Computed values

Task: estimate the r²SCAN+D3(BJ) result for elemental selenium (space group R$\bar{3}$m) (under 1.5 GPa pressure).
Answer: cell parameter a 3.373 Å, c lattice constant 14.96 Å, D$_{calc}$ 5.337 g/cc, ⟨d$_{NN}$⟩ 2.155 Å and average Se-site bond length (first coordination sphere) 2.155 Å
In the lab, Se (grey, P3121) at ambient pressure shows a density of 4810 kg/m³.

Q: What does GGA-PBEsol give for Cu$_2$SnS$_2$Te (space group Imm2)?
A: The cell parameter a is 3.990 Å, the b is 11.81 Å, the c lattice constant is 5.602 Å, the D$_{calc}$ is 5.504 g/cc and the ⟨d$_{NN}$⟩ is 2.356 Å.

Q: What does GGA-PBEsol give for ScNbMnFe (space group F$\bar{4}$3m)?
A: The cell parameter a is 6.086 Å, the D$_{calc}$ is 7.328 g/cc and the ⟨d$_{NN}$⟩ is 2.635 Å.

Task: estimate the r²SCAN result for dinickel germanide (space group P6$_3$/mmc).
Answer: cell parameter a 3.981 Å, c lattice constant 5.031 Å, D$_{calc}$ 9.138 g/cc, ⟨d$_{NN}$⟩ 2.371 Å, shortest Ge–neighbor distance in the first coordination shell 2.299 Å and largest Ge–ligand distance in the first coordination shell 2.620 Å
Measurements on it find a = 3.95, c = 5.04 Å (NiAs type).

Task: estimate the HSE result for Al$_4$SnSiTe$_2$ (space group I$\bar{4}$) (+1% (001) biaxial strain).
Answer: cell parameter a 6.139 Å, c lattice constant 12.11 Å, D$_{calc}$ 3.711 g/cc, ⟨d$_{NN}$⟩ 2.551 Å, shortest Al–neighbor distance in the first coordination shell 2.451 Å and largest Al–ligand distance in the first coordination shell 2.779 Å

Q: What does GGA-PBEsol give for Cu3Au-type PtNi$_3$ (+2% (111) biaxial strain)?
A: The cell parameter a is 3.632 Å, the D$_{calc}$ is 12.88 g/cc, the ⟨d$_{NN}$⟩ is 2.540 Å, the shortest Pt–neighbor distance in the first coordination shell is 2.540 Å, the largest Pt–ligand distance in the first coordination shell is 2.596 Å and the (111) out-of-plane strain is -1.321 %.
Measurements on unstrained PtNi3 (L1_2, Pm-3m) find a = 3.65 Å.

Q: What does r²SCAN give for In$_3$Ga$_3$P$_5$As (space group P3m1)?
A: The cell parameter a is 4.039 Å, the c lattice constant is 19.86 Å, the D$_{calc}$ is 4.637 g/cc, the ⟨d$_{NN}$⟩ is 2.425 Å, the shortest P–neighbor distance in the first coordination shell is 2.352 Å and the largest P–ligand distance in the first coordination shell is 2.556 Å.

Task: estimate the r²SCAN result for Cu$_3$AsSe$_4$ (space group P$\bar{4}$3m).
Answer: cell parameter a 5.557 Å, D$_{calc}$ 5.625 g/cc, ⟨d$_{NN}$⟩ 2.395 Å, shortest As–neighbor distance in the first coordination shell 2.482 Å and largest As–ligand distance in the first coordination shell 2.482 Å
As measured, Cu3AsSe4 (I-42m) has a density of 5.61 g/cm³.

Task: estimate the PBE+U result for TiVO$_3$ (space group R3c).
Answer: cell parameter a 5.154 Å and c lattice constant 14.15 Å

Q: What does r²SCAN+D3(BJ) give for Bi$_3$Se$_4$ (space group R$\bar{3}$m) (under 2 GPa pressure)?
A: The cell parameter a is 4.298 Å, the c lattice constant is 36.27 Å, the D$_{calc}$ is 8.093 g/cc, the ⟨d$_{NN}$⟩ is 2.887 Å, the shortest Se–neighbor distance in the first coordination shell is 2.840 Å and the largest Se–ligand distance in the first coordination shell is 3.121 Å.
In experiments on Bi3Se4 (rhombohedral, related to tetradymite, R-3m) at ambient pressure, a = 4.23, c = 40.5 Å (hexagonal axes, electron diffraction).

Q: What does GGA-PBEsol give for Pd$_6$NiBi (space group P4/mmm)?
A: The cell parameter a is 3.976 Å, the c lattice constant is 7.700 Å, the D$_{calc}$ is 12.36 g/cc, the ⟨d$_{NN}$⟩ is 2.707 Å, the shortest Pd–neighbor distance in the first coordination shell is 2.672 Å and the largest Pd–ligand distance in the first coordination shell is 2.866 Å.

Task: estimate the r²SCAN result for Mg$_3$GaSn$_4$ (space group Pmmm) (-0.5% (001) biaxial strain).
Answer: cell parameter a 4.289 Å, b 4.480 Å, c lattice constant 9.618 Å, D$_{calc}$ 5.548 g/cc, ⟨d$_{NN}$⟩ 3.102 Å and shortest Ga–neighbor distance in the first coordination shell 3.101 Å

Q: What does HSE06+D3 give for O1-nickel(IV) oxide (under uniaxial strain of -3% in the [0001] direction)?
A: The cell parameter a is 2.763 Å, the D$_{calc}$ is 5.116 g/cc, the ⟨d$_{NN}$⟩ is 1.846 Å, the shortest O–neighbor distance in the first coordination shell is 1.846 Å and the largest O–ligand distance in the first coordination shell is 1.846 Å.

Task: estimate the r²SCAN result for LaGa$_6$Al (space group P4/mmm) (under uniaxial strain of +2% in the [110] direction).
Answer: cell parameter a 4.669 Å, c lattice constant 7.322 Å, D$_{calc}$ 6.082 g/cc, ⟨d$_{NN}$⟩ 2.653 Å, shortest Al–neighbor distance in the first coordination shell 2.669 Å and largest Al–ligand distance in the first coordination shell 2.669 Å

Q: What does GGA-PBEsol give for Ge$_2$N$_2$O (space group Cmc2$_1$)?
A: The cell parameter a is 9.343 Å, the b is 5.782 Å, the c lattice constant is 5.126 Å, the D$_{calc}$ is 4.540 g/cc, the ⟨d$_{NN}$⟩ is 1.790 Å and the shortest Ge–neighbor distance in the first coordination shell is 1.766 Å.
In experiments on it, a = 9.312, b = 5.755, c = 5.105 Å (diffraction, on the paper's own axes).

Q: What does GGA-PBEsol give for Cu$_7$Ni$_2$Sn$_2$Sb (space group P$\bar{3}$m1)?
A: The cell parameter a is 4.243 Å, the c lattice constant is 10.46 Å, the D$_{calc}$ is 9.379 g/cc and the ⟨d$_{NN}$⟩ is 2.572 Å.

Q: What does r²SCAN give for LaNiAl (space group P$\bar{6}$2m)?
A: The cell parameter a is 7.118 Å, the c lattice constant is 4.108 Å, the D$_{calc}$ is 6.207 g/cc, the ⟨d$_{NN}$⟩ is 2.771 Å, the shortest La–neighbor distance in the first coordination shell is 2.957 Å and the largest La–ligand distance in the first coordination shell is 3.684 Å.

Task: estimate the r²SCAN result for Sc$_3$GeN$_2$ (space group P6$_3$/mmc) (under 3 GPa pressure).
Answer: cell parameter a 3.206 Å, c lattice constant 18.60 Å, D$_{calc}$ 4.724 g/cc, ⟨d$_{NN}$⟩ 2.311 Å, shortest Ge–neighbor distance in the first coordination shell 2.845 Å and largest Ge–ligand distance in the first coordination shell 3.206 Å

Q: What does GGA-PBEsol give for Mn$_2$Co$_4$SiGe (space group P4/mmm)?
A: The cell parameter a is 3.960 Å, the c lattice constant is 5.621 Å, the D$_{calc}$ is 8.408 g/cc and the ⟨d$_{NN}$⟩ is 2.418 Å.

Q: What does r²SCAN give for C40 vanadium disilicide (space group P6$_2$22)?
A: The cell parameter a is 4.534 Å, the c lattice constant is 6.322 Å, the D$_{calc}$ is 4.741 g/cc, the ⟨d$_{NN}$⟩ is 2.472 Å, the shortest V–neighbor distance in the first coordination shell is 2.490 Å and the largest V–ligand distance in the first coordination shell is 2.650 Å.
Experimentally, it has a = 4.571 Å (hexagonal) and a density of 4.5 g/cm³ (hexagonal).

Task: estimate the HSE result for RbKH2I4 (space group I422) (I422 order with 100% unlike pairs).
Answer: cell parameter a 8.156 Å, c lattice constant 9.119 Å, D$_{calc}$ 3.472 g/cc and ⟨d$_{NN}$⟩ 2.380 Å

Q: What does r²SCAN give for Nb$_2$WCo$_4$Ni (space group Pmmm)?
A: The cell parameter a is 3.660 Å, the b is 3.660 Å, the c lattice constant is 7.520 Å, the D$_{calc}$ is 10.95 g/cc and the ⟨d$_{NN}$⟩ is 2.556 Å.

Q: What does HSE give for Li2ThAs2 (space group P-3m1)?
A: The cell parameter a is 4.285 Å, the c lattice constant is 6.960 Å, the D$_{calc}$ is 5.939 g/cc and the ⟨d$_{NN}$⟩ is 2.723 Å.

Q: What does r²SCAN give for CdHg$_4$SeTe$_4$ (space group Imm2)?
A: The cell parameter a is 4.593 Å, the b is 22.94 Å, the c lattice constant is 6.476 Å, the D$_{calc}$ is 7.320 g/cc and the ⟨d$_{NN}$⟩ is 2.772 Å.

Task: estimate the r²SCAN result for Mn$_2$Pd$_3$Ag$_4$Au$_2$ (space group C2/m) (ISPIN = 1).
Answer: cell parameter a 8.771 Å, b 3.873 Å, c lattice constant 10.40 Å, D$_{calc}$ 12.27 g/cc and ⟨d$_{NN}$⟩ 2.719 Å

Q: What does r²SCAN give for SrMn$_2$N$_3$ (space group Cmcm) (-0.75% (010) biaxial strain)?
A: The cell parameter a is 7.402 Å, the b is 9.555 Å, the c lattice constant is 4.644 Å, the D$_{calc}$ is 4.844 g/cc, the ⟨d$_{NN}$⟩ is 1.975 Å and the shortest Mn–neighbor distance in the first coordination shell is 1.757 Å.

Task: estimate the r²SCAN result for barium metatitanate (space group Amm2).
Answer: cell parameter a 3.963 Å, b 5.716 Å, c lattice constant 5.749 Å, D$_{calc}$ 5.947 g/cc, ⟨d$_{NN}$⟩ 2.064 Å and shortest interatomic distance involving Ti 1.852 Å
Measurements on it find a = 3.984, b = 5.674, c = 5.692 Å (diffraction, on the paper's own axes). Measurements on BaTiO3 (phase not stated) find a density of 5.9 g/cm³ (described as isotropic).

Q: What does GGA-PBEsol give for AgHg2GaS4 (space group I-42m)?
A: The cell parameter a is 5.773 Å, the c lattice constant is 11.21 Å, the D$_{calc}$ is 6.282 g/cc and the ⟨d$_{NN}$⟩ is 2.396 Å.

Q: What does HSE give for Mg2V3O8 (space group C2/m)?
A: The cell parameter a is 10.56 Å, the b is 5.706 Å, the c lattice constant is 4.772 Å, the D$_{calc}$ is 4.112 g/cc, the ⟨d$_{NN}$⟩ is 1.864 Å and the interaxial angle β in the conventional cell is 112.3 deg.

Task: estimate the r²SCAN result for ordered Si$_{0.125}$Ge$_{0.875}$ (space group P$\bar{4}$m2) (under 6 GPa pressure).
Answer: cell parameter a 3.902 Å, c lattice constant 11.01 Å, D$_{calc}$ 5.315 g/cc, ⟨d$_{NN}$⟩ 2.382 Å, shortest Ge–neighbor distance in the first coordination shell 2.361 Å and largest Ge–ligand distance in the first coordination shell 2.399 Å

Q: What does GGA-PBEsol give for CMn2 (space group C2/m) (spins 90° spiral)?
A: The cell parameter a is 4.799 Å, the b is 2.716 Å, the c lattice constant is 4.290 Å, the D$_{calc}$ is 7.242 g/cc and the ⟨d$_{NN}$⟩ is 1.899 Å.

Q: What does r²SCAN give for alpha-TeVO$_4$ (space group P2$_1$/c) (+1.5% (100) biaxial strain)?
A: The cell parameter a is 5.049 Å, the b is 5.005 Å, the c lattice constant is 12.85 Å, the D$_{calc}$ is 5.176 g/cc, the ⟨d$_{NN}$⟩ is 1.844 Å and the shortest V–neighbor distance in the first coordination shell is 1.708 Å.
In the lab, TeVO4 (monoclinic beta, P21/c) shows a = 4.381, b = 13.509, c = 5.442 Å (300 K, synchrotron powder XRD, on the paper's own axes).